Simulation summary

beta-tellurium trioxide, (0001) biaxial strain, ε = -1.2%
functional: PET-OMat-S (machine-learned potential)
volume per atom: 12.0 Å³/atom
lab value: unstrained TeO3 (R-3c): volume = 11.27 Å³/atom (diffraction)

K2HOCl [No. 11]
functional: MACE-MPA-0 (machine-learned potential)
volume per atom: 22.0 Å³/atom

CaAs2 [No. 11]
functional: HSEsol
volume per atom: 22.3 Å³/atom

CsRbTlInTe2 [No. 6]
functional: PET-OMat-S (machine-learned potential)
volume per atom: 46.0 Å³/atom

Na2In3Br2Cl3 [No. 8]
functional: GGA-PBEsol
volume per atom: 28.6 Å³/atom

LaNi3Cu2 [No. 191]
functional: PET-OMat-S (machine-learned potential)
volume per atom: 14.7 Å³/atom

SrAgSi [No. 194]
functional: GGA-PBEsol
volume per atom: 24.4 Å³/atom

EuOCl (europium oxychloride) [No. 166]
functional: HSE
volume per atom: 22.2 Å³/atom
lab value: EuOCl (P4/nmm): volume = 17.54 Å³/atom (diffraction)

SnSi7 [R3m]
functional: BEEF-vdW
volume per atom: 22.1 Å³/atom

Ga2AlP3 [Pmm2]
functional: GGA-PBEsol
volume per atom: 20.2 Å³/atom

Rb2Ca2SbBi [No. 99], uniaxial strain ε = -1.5% along [100]
functional: r2SCAN+D4
volume per atom: 41.3 Å³/atom

Rb2MgCdF6 [No. 225], (001) biaxial strain, ε = +0.75%
functional: r²SCAN
volume per atom: 15.2 Å³/atom

CuAu-ordered Ga0.5Al0.5N
functional: PET-MAD-S 1.6 (machine-learned potential)
volume per atom: 10.9 Å³/atom

LaAuGa6 [No. 123]
functional: GGA-PBEsol
volume per atom: 19.3 Å³/atom

S [Cmcm], at 4 GPa
functional: r2SCAN+D3(BJ)
volume per atom: 20.5 Å³/atom
lab value: S (Fddd) at ambient pressure: volume = 25.76 Å³/atom (298 K, diffraction)

TaRuAgCu [No. 47]
functional: HISS
volume per atom: 14.8 Å³/atom